Within PBEsol, δ-molybdenum mononitride in P63mc (biaxial ε∥ = +0.8%, (0001) plane) is found to have a V/N of 10.0 Å³/atom. When unstrained MoN (P63mc) is measured, the volume is 10.01 Å³/atom (diffraction).
MnFe2Ga in I4/mmm (+1.5% biaxial strain in the (001) plane) was studied in PBEsol (remark: doubtful), where its strain energy equals 5.194 meV atom⁻¹.
Within PBE, Ni in Fm-3m is found to have a magnetic moment per atom of 0.65 μ_B/atom. Experiment gives it a saturation moment per atom of 0.6 μB (bulk value).
Within PET-OMAD-S+D3(BJ) (machine-learned potential), Ga2SeS in P-6m2 (-2% uniaxial strain along [1-100]) is found to have a V/N of 21.3 Å³/atom.